Crystal & Space group & System & Theory & Remark & Result & experiment \\
\hline
(100)-oriented Rh$_{8}$Sn surface & I4/mmm, tetragonal & 8.1 Å thick film & DFT-LDA & - & work function 4.82 eV & - \\
Zr3Ti3Ge2Si & P31m & Bi substituting for Ge, 1 in 12 & r²SCAN & - & energy of substitution 1.22 eV & - \\
(110)-oriented RuRh$_{2}$Pd surface & P4/mmm, tetragonal & 7.6 Å thick film & r²SCAN+SOC & - & surface formation energy 2.52 J m⁻² & - \\
bcc Ta & - & $\mathrm{Sc_{Ta}}$, 1 out of 32 & r²SCAN & - & electronic density of states near the Fermi level (within about 0.4 eV) 1.274 states/eV per atom & - \\
Ni8InSn2 & Immm & neutral In-on-Sn antisite, 33-atom cell, from the pure elements & r²SCAN+rVV10 & - & ΔE$_{f}$ 0.41 eV & - \\
alpha-cristobalite GeO$_{2}$ & P4$_{1}$2$_{1}$2, tetragonal & $\mathrm{P_{O}}$, 1 out of 16 & r²SCAN & - & calculated maximum gap around the Fermi energy 1.887 eV; calculated energy gap between occupied and unoccupied states 1.887 eV & undoped GeO2 (amorphous): optical gap 5.63 eV \\
CaAuZn$_{2}$ & Cmcm, orthorhombic & - & HSEsol & - & electronic density of states near the Fermi level (within about 0.2 eV) 0.466 states/eV per atom & - \\
(100)-oriented Rb$_{2}$GeClBr$_{3}$ surface & Immm, orthorhombic & 12.9 Å thick film & GGA-PBEsol & - & calculated E$_{g}$ (direct) 1.425 eV & - \\
(101)-oriented AgCu$_{5}$Zn$_{4}$ surface & P4/mmm, tetragonal & 5.7 Å thick film & GGA-PBEsol & doubtful: the k-mesh, or the interpolation on it, may be too coarse & electronic density of states near the Fermi level (within about 0.2 eV) 0.354 states/eV per atom & - \\
PdCu3 & P63/mmc & - & r²SCAN & - & cell length a 5.205 Å; c-axis lattice parameter 4.222 Å & - \\
TiCoGe$_{2}$ & P4/nmm, tetragonal & $\mathrm{V_{Ge}}^{0}$ (4-fold site), 32-atom simulation cell & vdW-DF-cx & - & electronic density of states near the Fermi level (within about 0.4 eV) 0.683 states/eV per atom & - \\
chalcopyrite ZnSnP$_{2}$ & - & $\mathrm{F_{P}}$, 1 out of 16 & PET-MAD-S 1.6 (machine-learned potential) & - & energy of substitution -2.06 eV & - \\
MgPb$_{3}$S$_{2}$Se$_{2}$ & Pmm2, orthorhombic & $\mathrm{V_{Pb}}^{0}$ (site 1 of 3), 32-atom cell, chemical potentials of the pure elements & r²SCAN & - & ΔE$_{f}$ 2.32 eV & - \\
InGa$_{2}$P$_{2}$Sb & Cm, monoclinic & - & PBEsol+D3 & - & conduction-band effective mass 0.04 m_0 & - \\
RuIr$_{2}$Co & P4/mmm, tetragonal & - & BLYP & - & electronic density of states near the Fermi level (within about 0.2 eV) 1.136 states/eV per atom; mean carrier speed at the Fermi energy 4.440 10⁵ m/s; spin polarization near E$_{F}$ -7.28 %; largest local magnetic moment (spin contribution) 1.165 μB & - \\
trigonal Se & P3$_{1}$21, trigonal & $\mathrm{Mg_{Se}}$, doped with 5.56% magnesium & HSE & - & calculated maximum gap around the Fermi energy 1.119 eV; calculated energy gap between occupied and unoccupied states 1.119 eV & undoped Se (hexagonal selenium, P3121): band gap 1.8 eV (quoted experimental value) \\